Compound  Symmetry  Case  Method  Calculated band gap [eV]  expt.
strontium tin vanadium oxide (SrSnV<sub>2</sub>O<sub>8</sub>)  P-3m1  under biaxial strain of -4.5% in the (11-20) plane, other dimensions fixed  DD-RSH-CAM  7.0  -
sodium bismuth sulfide (NaBiS<sub>2</sub>)  Pm  -  r²SCAN+rVV10  0.5  NaBiS2 (alloy, Fm-3m): band gap = 1.4 eV (nanostructure, optical absorption)
Ga<sub>2</sub>GeSe  I-42d  P = 4 GPa  PBEsol+SOC  0.5  -
L12 Ni<sub>3</sub>Fe  -  -  PBEsol+DMFT  0.0  -
ordered AgIn<sub>0.5</sub>Ga<sub>0.5</sub>O<sub>2</sub>  R-3m  superlattice with a 2 + 2 repeat  HSE06  1.7  -
AgCu<sub>2</sub> intermetallic  I4/mmm  -  r²SCAN+rVV10  0.0  -
27R-SiC  R3m  +1.5% strain applied along the [1-100] axis  mBJ  2.9  unstrained SiC (4H, P63mc): band gap = 3.25 eV (300 K)
Rh2Ni3  Immm  -0.5% biaxial strain in the (100) plane  HSE03  0.0  -